Calculated properties

Task: estimate the r2SCAN result for trigonal RuIr₁₁ (P3̄m1, #164).
Answer: B_0 378 GPa

Q: What does r2SCAN give for MnGe (P213)?
A: The B_0 is 78 GPa.
Experiment gives it a bulk modulus of 106 GPa (cubic B20, powder, neutron diffraction under pressure).

Task: estimate the r2SCAN result for tetragonal MnPt₂ (P4/mmm, #123).
Answer: B_0 209 GPa

Q: What does r2SCAN give for hexagonal BeO (beryllium monoxide) (P6₂22, #180)?
A: The B_0 is 237 GPa.
Measurements on BeO (wurtzite, P63mc) find a bulk modulus of 222.83 GPa (298 K, isothermal, Hill average from single-crystal constants, ultrasonic pulse).

Q: What does r2SCAN give for hexagonal ScZrFe₃Ge (P6₃mc, #186)?
A: The B_0 is 125 GPa.

Q: What does r2SCAN give for tetragonal Mn₂RuAl₂Ge (P4/mmm, #123)?
A: The B_0 is 116 GPa.

Q: What does r2SCAN give for tetragonal BaMgB₈ (P4mm, #99)?
A: The B_0 is 145 GPa.

Q: What does PBEsol give for FeCo3Rh4Si4 (Pm)?
A: The B_0 is 226 GPa.

Q: What does r2SCAN give for double perovskite Ca₂ScSbO₆?
A: The B_0 is 163 GPa.

Task: estimate the r2SCAN result for orthorhombic Tc₂MnB (Cmcm, #63).
Answer: B_0 231 GPa

Q: What does r2SCAN give for hexagonal Co₆NiPt (P6̄m2, #187)?
A: The B_0 is 227 GPa.

Q: What does r2SCAN+U give for tetragonal SrCu₃O₄ (P4/mmm, #123)?
A: The B_0 is 100 GPa.

Q: What does r2SCAN+U give for ZnMn6O7 (R3)?
A: The B_0 is 123 GPa.

Q: What does r2SCAN give for tetragonal Ni₂Pd₆Ag (I4/mmm, #139)?
A: The B_0 is 175 GPa.

Q: What does r2SCAN+U give for triclinic Fe₈V₇O₂₄ (P1, #1)?
A: The B_0 is 190 GPa.

Q: What does r2SCAN give for GdCuO2 (R-3m)?
A: The B_0 is 123 GPa.

Q: What does r2SCAN+rVV10 give for Hg4Po3Te (P3121)?
A: The B_0 is 27 GPa.

Q: What does r2SCAN give for rhombohedral LiFe₃Pd₄Al₈ (R3̄m, #166)?
A: The B_0 is 135 GPa.

Task: estimate the r2SCAN+rVV10 result for cubic Sr₂AuSb (Fm3̄m, #225).
Answer: B_0 43 GPa

Q: What does r2SCAN give for rhombohedral MgAl₂ZrN₄ (R3̄m, #166)?
A: The B_0 is 189 GPa.

Task: estimate the r2SCAN result for rhombohedral K₄HgCdAsP (R3m, #160).
Answer: B_0 18 GPa

Q: What does r2SCAN+rVV10 give for rhombohedral SrGe₆ (R3̄m, #166)?
A: The B_0 is 62 GPa.

Task: estimate the r2SCAN result for monoclinic Tl₂RaGeTe₄ (P2₁/c, #14).
Answer: B_0 16 GPa

Task: estimate the r2SCAN+U result for cubic Mg₃VO₄ (I4₁32, #214).
Answer: B_0 172 GPa

Task: estimate the r2SCAN+U result for monoclinic Ni₂FeAlV₂O₈ (C2/m, #12).
Answer: B_0 203 GPa

Q: What does r2SCAN give for cubic Li₃Mn₈Ga₅ (Pm3̄m, #221)?
A: The B_0 is 71 GPa.

Q: What does r2SCAN give for CaFeIrSi2 (I-4m2)?
A: The B_0 is 123 GPa.

Q: What does r2SCAN+rVV10 give for hexagonal MgMn₂Te₃ (P6₃/mcm, #193)?
A: The B_0 is 55 GPa.

Task: estimate the r2SCAN+rVV10 result for BaRhCuGe2 (I-4m2).
Answer: B_0 61 GPa

Q: What does LDA give for Ni4Pd5Cu (P4/mmm)?
A: The B_0 is 229 GPa.

Q: What does r2SCAN+rVV10 give for rhombohedral P₃O₆F₃ (R3m, #160)?
A: The B_0 is 15 GPa.

Task: estimate the r2SCAN result for hexagonal ZrNH (P6̄2m, #189).
Answer: B_0 238 GPa